Ir-Co-Ni compound IrCo3Ni (Imm2, no. 44), (010) biaxial strain, ε = +2% by rVV10 => DOS within ~0.4 eV of EF 1.404 states/eV per atom, largest atomic spin magnetic moment 1.721 Bohr magnetons, energy difference ΔE with respect to the unstrained lattice 8.129 meV/atom, average of the two in-plane principal stresses (tension taken as positive) 5.098 GPa
FeSn4 (P4/mcc) by WC => calculated band-gap energy 0.00 eV
Pb5HgSe3Te3 (P3m1) by r2SCAN => average electron effective mass 0.29 m0
YGG (Ia-3d, no. 230) by HSE06 => volume per atom 11.6 Å³/atom [expt.: volume 11.55 Å³/atom (diffraction)]
Ru2IrCo3Ni2 (Pmmm), +0.75% biaxial strain in the (001) plane by LDA => calculated band-gap energy 0.00 eV
Fe4Al3Ge (iron aluminum germanide) (P4/mmm, no. 123) by PBEsol => unit cell dimension a 2.846 Å, cell parameter along the c axis 11.33 Å, density 6.822 g cm⁻³, mean NN distance 2.447 Å
Pu2Pt2Ge (P4/mbm) by r2SCAN (remark: not the ground state) => E_form -0.91 eV/atom
SrPdSb2O6 (R3, no. 146) by HSE06 => calculated band-gap energy 1.66 eV
C20H10N2 (P-1) by LDA => average electron effective mass 3.01 m0
Hf-Mo-Ir compound Hf5MoIr4 (P4/mmm, no. 123) by PBEsol => calculated band-gap energy 0.00 eV
YGeSi (Cmcm, no. 63) by r2SCAN => E_form -0.62 eV/atom
Ge4SiC5 (Cm), +1% uniaxial strain along [010] by PBEsol (remark: doubtful) => DOS within ~0.2 eV of EF 0.123 states/eV per atom